Calculated properties

When cubic LuAc2AlO6 (space group Fm-3m, no. 225) is calculated with r2SCAN, the V/N is 13.2 Å3/atom.

We ran r2SCAN on orthorhombic LaSn (space group Cmcm, no. 63) and found that its V/N is 32.4 Å3/atom.

When orthorhombic KY2CuS4 (space group Cmcm, no. 63) is calculated with r²SCAN+rVV10, the V/N is 22.4 Å3/atom. Experimentally, it has a volume of 22.50 Å³/atom (diffraction).

When tetragonal CuScOS (space group P4/nmm, no. 129) is calculated with PBEsol, the V/N is 13.2 Å3/atom.

We ran r2SCAN on cubic Pd3SnH (space group Pm-3m, no. 221) and found that its V/N is 13.3 Å3/atom.

We ran r2SCAN on trigonal SrTa2N2 (space group P-3m1, no. 164) and found that its V/N is 14.5 Å3/atom.

When orthorhombic KSbO2 (space group Ama2, no. 40) is calculated with r²SCAN+rVV10, the V/N is 21.0 Å3/atom.

When orthorhombic ScZnAl (space group Imma, no. 74) is calculated with r2SCAN, the V/N is 17.2 Å3/atom.

When cubic Cs2HfF6 (space group Fm-3m, no. 225) is calculated with r2SCAN, the V/N is 21.8 Å3/atom. As measured, Cs2HfF6 (P-3m1) has a volume of 19.65 Å³/atom (diffraction).

When orthorhombic ScPd2Be2Al (space group Cmmm, no. 65) is calculated with r2SCAN, the V/N is 14.2 Å3/atom.

We ran r2SCAN on triclinic Tl2TiO3 (space group P-1, no. 2) and found that its V/N is 19.2 Å3/atom.

When double perovskite Pb2MgTeO6 (space group Fm-3m, no. 225) is calculated with HSE06, the V/N is 12.7 Å3/atom. As measured, it has a volume of 12.79 Å³/atom (diffraction).